formula, space group, case, theory, result, lab value
MnCoAgSn, F-43m, -, SCAN, "near-Fermi-level density of states (DOS, window half-width ≈ 0.2 eV) 0.362 states/eV per atom; average band velocity magnitude at EF 6.451 10⁵ m/s; electron spin polarization in an energy window around EF -37.33 %; maximum spin magnetic moment on a single atom 4.009 Bohr magnetons", -
CsMgBr3, P63/mmc, cell parameters taken from CsCdBr3, PBEsol, wavenumber of the lowest-lying optical phonon at the Brillouin zone centre (negative if imaginary) 11.53 1/cm; ε∞ (isotropic average) 3.101; polarization-averaged long-wavelength refractive index 1.761; double refraction (ne − no) 0.020, -
ordered Ta1.5Nb0.5O5, Pm, "biaxial ε∥ = -0.8%, (001) plane", LDA, longest Nb bond length in the first coordination shell 2.207 angstrom; perpendicular strain ε⊥ along the (001) normal 0.632 %, -
CsRbSnI6, F-43m, -, PBEsol, V/N 42.4 Å³/atom, -
Na2PtO2, Immm, uniaxially strained by +1.5% along [001], PBE, lattice parameter a 3.165 angstrom; cell length b 4.627 angstrom; unit cell dimension c 9.727 angstrom; density 6.366 g/cm^3; mean nearest-neighbour (NN) spacing 2.180 angstrom; min. O–1NN distance 2.071 angstrom, "Na2PtO2 (Immm): a = 3.119, b = 4.585, c = 9.588 Å (diffraction, on the paper's own axes)"
CdSeO4, Cmcm, uniaxially strained by +2.25% along [100], PBE, V/N 15.2 Å³/atom, -
MnFePt4Al2, R-3m, -, PET-OMat-S (machine-learned potential), V/N 14.7 Å³/atom, -
ordered MoVS3.5Se0.5, Pm, -, r2SCAN+rVV10, "near-Fermi-level density of states (DOS, window half-width ≈ 0.4 eV) 0.179 states/eV per atom; electron spin polarization in an energy window around EF -38.63 %; maximum spin magnetic moment on a single atom 0.962 Bohr magnetons", -